| Crystal | Symmetry | Case | Functional | Remark | Result | lab value |
|---|---|---|---|---|---|---|
| Co3 Cu4 Pt1 | #10 | -0.8% (001) biaxial strain | DFT-PBEsol | - | density of states within about 0.2 eV of the Fermi energy 0.970 states/eV per atom; spin polarisation in the vicinity of the Fermi level -63.11 %; highest spin moment of any atom 1.712 Bohr magnetons; total energy per atom referenced to zero strain 0.964 meV/atom; mean in-plane stress σ$_{∥}$ (positive = tensile) -1.572 GPa | - |
| NiAuPd3Al | P-6m2 | on the lattice of NiAuPd3In | optPBE-vdW | - | density of states within about 0.2 eV of the Fermi energy 0.544 states/eV per atom | - |
| Al2 Br4 Cl2 Pd1 | #139 | - | DFT-PBEsol | - | density of states within about 0.2 eV of the Fermi energy 0.301 states/eV per atom | - |
| F6 In1 Tl1 | #148 | constrained to the InRhF$_{6}$ lattice | N12-SX | - | CBM effective mass 0.54 m_e | - |
| Ag2 Si1 Te3 | #44 | uniaxial strain ∥ [100]: -1.5% | SCAN+rVV10 | - | volume per atom 29.3 Å3/atom | - |
| Ag6 Sb1 Ta1 | #123 | - | MACE-MPA-0 (machine-learned potential) | - | K$_{0}$ 82 GPa | - |
| BaCaV2O7 | C2 | - | DFT-PBEsol | without LO-TO splitting | highest-frequency Γ mode without LO–TO splitting 902 cm⁻¹ | - |
| Ba4 Bi1 O6 | #167 | - | DFT-HSE06 | - | volume per atom 19.0 Å3/atom | - |
| Ba1 Ge1 Na2 S1 Se3 | #8 | - | DFT-PBEsol | - | harmonic mean of the directional hole effective masses 0.954 m_e | - |
| Hg6 S1 Te5 | #156 | - | PET-MAD-S 1.6 (machine-learned potential) | - | enthalpy of formation -0.19 eV atom⁻¹ | - |
| In1 Li8 | #139 | constrained to the Li$_{8}$Ag lattice | DFT-PBEsol | - | computed band gap E$_{g}$ 0.00 eV | - |
| Na1 O2 Y1 | #166 | - | DFT-PBEsol | - | volume per atom 13.7 Å3/atom | Na1 O2 Y1 (C2/c): volume 13.62 Å³/atom (diffraction) |
| CdGeIn2O5 | #156 | at the lattice parameters of CdGeGa2O5 | r²SCAN+rVV10 | - | mean nearest-neighbour (NN) spacing 2.162 Å; mean bond length between the In site and its 3 nearest neighbours 2.008 Å | - |
| Cr1 La1 Se3 | #148 | - | DFT-PBEsol | - | volume per atom 22.3 Å3/atom | - |
| S2 Ta1 | #166 | pressurized to 4 GPa | HSE06+D3(BJ) | - | density of states within about 0.2 eV of the Fermi energy 0.365 states/eV per atom; average electron speed at the Fermi level 7.010 10⁵ m/s | - |
| NaTiTa2O6 | Fm-3m | - | MACE-MPA-0 (machine-learned potential) | - | isotropic shear modulus μ (Hill approximation) 63.16 GPa; VRH Young's modulus 171.0 GPa; elastic tensor component C$_{11}$ 396.0 GPa; elastic tensor component C$_{12}$ 93.64 GPa; elastic tensor component C$_{44}$ 31.96 GPa; ν (Hill average) 0.353 | - |
| Au2 Sc2 Zn3 | #12 | -1.2% (100) biaxial strain | DFT-PBEsol | - | volume per atom 17.0 Å3/atom | - |
| CoW3 | Fm-3m | - | DFT-PBEsol | - | volume per atom 14.5 Å3/atom | - |
| Cd1 S4 Sn4 Te1 | #87 | - | SG4 | - | density of states within about 0.2 eV of the Fermi energy 0.066 states/eV per atom | - |
| Se4 Sn5 Te1 | #71 | - | DFT-PBEsol | - | enthalpy of formation -0.40 eV atom⁻¹ | - |
| Al2 Ni1 Pt2 Ru3 | #123 | [001]–[110] shear strain: +1.8% | DFT (LDA) | - | density of states within about 0.2 eV of the Fermi energy 0.956 states/eV per atom | - |
| Al1 Nb6 Ti1 | #38 | - | MACE-MPA-0 (machine-learned potential) | - | lowest zone-center optical phonon frequency (negative if imaginary) 102.6 cm⁻¹ | - |
| O3 Sr2 Zn1 | #164 | constrained to the Ca$_{2}$ZnO$_{3}$ lattice | SevenNet-l3i5 (machine-learned potential) | - | K$_{0}$ 165 GPa | - |
| S8 Si3 Sn1 | #5 | constrained to the SnSi$_{3}$Se$_{8}$ lattice | PBE0 | - | computed minimum direct band gap 4.248 eV | - |